ωB97M-V//ωB97X-D3(BJ) run on gas-phase dissociative ionization e⁻ + GaH2Me → GaH2 + CH3⁺ + 2 e⁻ (remark: not checked against measurements) finished: thermochemical threshold energy at 0 K = 12.95 eV
DFT (r2SCAN) run on Pt [Fm-3m] (remark: run without spin, though r2SCAN would give the crystal moments) finished: lattice constant a = 3.944 Å; vs expt.: a = 3.92 Å (fcc)